SevenNet-l3i5 (machine-learned potential) gives In2Ga2SeTe3 [#42] (ε_[010] = +3%, uniaxial) a volume of 31 Å³/atom.

LDA predicts that boron arsenide [#194] (+1% biaxial (0001) strain at constant perpendicular cell length) has a lowest optical phonon at the zone centre (negative if imaginary) of 23.24 cm⁻¹.

LDA gives SnGeSe2 [#166] (+1.5% [1-100] uniaxial strain, lateral dimensions fixed) an energy relative to the unstrained cell of 1.873 meV/atom and a uniaxial stress, positive in tension of 1.631 GPa.

PET-OMAD-S+D3(BJ) (machine-learned potential) predicts that cubic BaSnO3 [Pm-3m] has a volume of 14 Å³/atom. When it is measured, the volume is 13.87 Å³/atom (diffraction).